Simulation summary

HfTiTa$_2$Ge$_2$ (100) in I4mm, slab thickness = 7.6 Å
functional: mBEEF
density of states within about 0.2 eV of the Fermi level: 1.050 states/eV per atom

InGa$_{14}$Al$_9$N$_{15}$P$_9$ in P31m
functional: GGA-PBEsol
density of states within about 0.4 eV of the Fermi level: 0.083 states/eV per atom

CaV2O6 in C2/m, Cr substituting for V, 25% Cr
functional: HISS
remark: doubtful
calculated widest gap near the Fermi level: 4.160 eV

antiferrodistortive SrTiO$_3$
functional: HSE06 hybrid DFT
density: 5.146 g/cm³
mean distance to the nearest neighbour: 2.100 Å
lattice constant a: 5.510 Å
lattice constant c: 7.800 Å
mean distance from Sr to its 8 nearest neighbours: 2.729 Å
experiment: a = 5.511, c = 7.796 Å (diffraction); SrTiO3 (perovskite, Pm-3m): density = 5.12 g/cm³ (from unit-cell volume)